Calculated properties

formula	symmetry	system	observed	functional	remark	result
HfZr5C3N3	Cm	-	-	r2SCAN meta-GGA	-	density of states N(E) averaged over approximately EF ± 0.4 eV 0.228 states/eV per atom
trinickel boride (Ni3B)	#62	-	-	r2SCAN meta-GGA	-	density of states N(E) averaged over approximately EF ± 0.4 eV 0.838 states/eV per atom
SrZrRu6Si4	#191	at p = 4 GPa	-	DFT-LDA	-	density of states N(E) averaged over approximately EF ± 0.4 eV 0.818 states/eV per atom
InGaTeSe	#10	uniaxial strain ∥ [001]: +1.6%, transverse dimensions constant	-	DFT (PBE)	-	density of states N(E) averaged over approximately EF ± 0.4 eV 0.391 states/eV per atom; strain energy 0.926 meV/atom; uniaxial tensile stress (negative in compression) 0.765 GPa
Hf3Ni2Si3	#63	-	-	revTPSS	-	density of states N(E) averaged over approximately EF ± 0.4 eV 0.497 states/eV per atom
Mg2Ni	I4/mcm	at 20 GPa	-	DFT (PBE)	-	density of states N(E) averaged over approximately EF ± 0.4 eV 0.362 states/eV per atom; ΔH relative to P6222 6.89 meV/atom
ZrTi3Si4	#11	+2.25% [010] uniaxial strain	-	WC	doubtful: the average over energy may be far from the value at the Fermi level itself, and can even change the other way	density of states N(E) averaged over approximately EF ± 0.4 eV 0.404 states/eV per atom
ScMn6Sn6	#191	ferromagnetic (10-11) sheets with alternating magnetization	ScMn6Sn6 (P6/mmm): ordered moment 2.15 μB (for Mn, roughly, at 2 K, by neutron diffraction)	DFT (PBEsol)	-	density of states N(E) averaged over approximately EF ± 0.4 eV 0.920 states/eV per atom; largest atomic spin magnetic moment 2.715 Bohr magnetons; ΔE vs. FM start 167.3 meV per Mn atom